{"compound": "PtAu4", "space_group": "I4/m", "system": "neutral Au-on-Pt antisite, 30-atom cell", "method": "HSE06", "near-Fermi-level density of states (DOS, window half-width ≈ 0.4 eV) [states/eV per atom]": 0.254}
{"compound": "Ti3TaGa2C2", "space_group": "P3m1", "method": "LDA", "near-Fermi-level density of states (DOS, window half-width ≈ 0.2 eV) [states/eV per atom]": 0.380}
{"compound": "Sc2CoNiGa10", "space_group": "P4/mmm", "system": "neutral Ga on the Sc site, 28 atoms per supercell", "method": "r2SCAN", "average displacement of first-nearest-neighbor atoms away from the defect site [angstrom]": -0.004, "maximum host-atom displacement [angstrom]": 0.098}
{"compound": "YSc2RhAl3Si2", "space_group": "Amm2", "system": "neutral vacancy on the Sc sublattice, 36 atoms per supercell", "method": "r2SCAN", "average displacement of first-nearest-neighbor atoms away from the defect site [angstrom]": -0.016, "maximum host-atom displacement [angstrom]": 0.154}
{"compound": "Mo2S2SeTe", "space_group": "P-6m2", "system": "neutral Se vacancy, 36-atom cell", "method": "optB88-vdW", "total spin magnetic moment of the cell [Bohr magnetons]": 0.095, "maximum local spin moment [Bohr magnetons]": 0.026}
{"compound": "Ni3Ti-type TiPt3", "system": "Si on the Pt site (site 2 of 2), 1 of 24 replaced", "method": "r2SCAN-L", "substitution energy [eV]": 0.84}
{"compound": "LaSn", "system": "(001) film, about 13 Å thick", "method": "HSE06", "work function [eV]": 3.17}
{"compound": "HfCrAs", "space_group": "P31m", "system": "Fe on the Cr site, 1 of 9 replaced", "method": "PBEsol", "substitution energy [eV]": -0.37}
{"compound": "AgCuNiSn", "space_group": "R-3m", "method": "PET-OMat-S (machine-learned potential)", "ΔE_f [eV/atom]": 0.00}
{"compound": "K2NaNbSe4", "space_group": "I-42m", "system": "(100) surface, 4.0 Å thick film", "method": "LDA", "ionization potential [eV]": 5.77}
{"compound": "Sr2YSbO6", "space_group": "R-3", "system": "(11-20) surface, 8.8 Å thick film", "method": "HLE16", "ionization potential [eV]": 6.84}
{"compound": "Pd2Au5Ag2", "system": "(001) film, about 8 Å thick (on the ordered crystal's own axes), with Hg for the outermost Au", "method": "r2SCAN", "near-Fermi-level density of states (DOS, window half-width ≈ 0.2 eV) [states/eV per atom]": 0.290}
{"compound": "PdAl2", "space_group": "Fm-3m", "system": "Li on the Pd site, 1 of 8 replaced", "method": "HSE06", "substitution energy [eV]": 2.85}
{"compound": "VInF3", "space_group": "C2/m", "method": "PBEsol", "maximum local spin moment [Bohr magnetons]": 1.889}
{"compound": "SnGe2", "space_group": "I4_1/amd", "system": "In on the Sn site, 1 of 10 replaced", "method": "r2SCAN+rVV10", "near-Fermi-level density of states (DOS, window half-width ≈ 0.4 eV) [states/eV per atom]": 0.150}
{"compound": "MoSi2-type Au2Al", "space_group": "I4/mmm", "system": "Cu on the Al site, 1 of 9 replaced", "method": "r2SCAN", "substitution energy [eV]": 0.84}
{"compound": "Ti5In11", "space_group": "P4mm", "system": "Sn substituting for In (site 1 of 7), 1 in 22", "method": "LDA", "near-Fermi-level density of states (DOS, window half-width ≈ 0.4 eV) [states/eV per atom]": 0.622}
{"compound": "Zr3TaC2N2", "space_group": "R-3m", "method": "r2SCAN", "mean atomic volume [Å³/atom]": 12.0}
{"compound": "ZrSnS3Se", "space_group": "Pmn2_1", "system": "Ga on the Sn site, 1 of 4 replaced", "method": "rVV10", "substitution energy [eV]": 0.38}
{"compound": "Sc6PtBi2", "space_group": "P31m", "system": "neutral Pt on the Bi site, 27 atoms per supercell", "method": "optB88-vdW", "near-Fermi-level density of states (DOS, window half-width ≈ 0.4 eV) [states/eV per atom]": 1.182}
{"compound": "Rb3Li2I5", "space_group": "Immm", "system": "(010) surface, 12.2 Å thick film", "method": "r2SCAN", "calculated VBM–CBM gap [eV]": 4.02}
{"compound": "IrNi4", "system": "slab model of the (100) surface, ~8 Å thick ({310} of the parent cubic lattice)", "method": "HSE06", "calculated VBM–CBM gap [eV]": 0.00}
{"compound": "Ba2Ag3ZnAl4", "space_group": "P-4m2", "system": "neutral vacancy on the Zn sublattice, 40-atom host supercell, chemical potentials taken from the elemental phases", "method": "MS-PBEl", "remark": "doubtful: it includes the strain energy of another functional's geometry", "defect formation energy [eV]": 1.07}
{"compound": "MgCdHgS3", "space_group": "Imm2", "system": "(010) surface, 6.2 Å thick film", "method": "HSE06", "calculated E_g (direct) [eV]": 2.486}
{"compound": "Mg3Ag2Ga4Al2", "space_group": "P-3m1", "system": "neutral vacancy on the Mg sublattice (13-fold site), 44 atoms per supercell", "method": "r2SCAN", "average displacement of first-nearest-neighbor atoms away from the defect site [angstrom]": -0.185, "maximum host-atom displacement [angstrom]": 0.975}
{"compound": "PrZn3P3", "space_group": "P6_3/mmc", "observed": "a = 4.038, c = 19.942 Å (diffraction)", "method": "PBEsol", "unit cell dimension a [angstrom]": 3.979, "unit-cell parameter c [angstrom]": 19.52}
{"compound": "Sc10Ga3Sb3", "space_group": "P-62m", "system": "neutral Sc on the Ga site, 32-atom host supercell, chemical potentials taken from the elemental phases", "method": "PET-OMat-S (machine-learned potential)", "defect formation energy [eV]": 2.65}
{"compound": "UCu2As2", "space_group": "P-3m1", "system": "Au on the Cu site, 1 of 12 replaced", "method": "PBEsol", "unit cell dimension a [angstrom]": 4.022, "unit-cell parameter c [angstrom]": 6.486, "avg. dopant–NN distance (4 neighbors) [angstrom]": 2.553, "atomic volume change ΔΩ/Ω_0 [%]": 1.248}
{"compound": "Mg3CdSn2O8", "space_group": "C2/m", "system": "neutral vacancy on the Mg sublattice (4-fold site), 28-atom host supercell, chemical potentials taken from the elemental phases", "method": "AM05", "remark": "doubtful: it includes the strain energy of another functional's geometry", "defect formation energy [eV]": 8.07}
{"compound": "V5WRu4", "space_group": "P4/mmm", "system": "(110) surface, 4.2 Å film", "method": "HSE06", "remark": "doubtful: it includes the strain energy of another functional's geometry", "specific surface energy [J m⁻²]": 2.70}
{"compound": "SrLaCu2Sb2", "space_group": "P-3m1", "system": "K on the La site, 1 of 4 replaced", "method": "PBEsol", "substitution energy [eV]": 2.07}
{"compound": "Ru9Zn7Sb8", "space_group": "Fm-3m", "system": "In on the Zn site (8-fold site), 1 of 7 replaced", "method": "r2SCAN", "substitution energy [eV]": 0.93}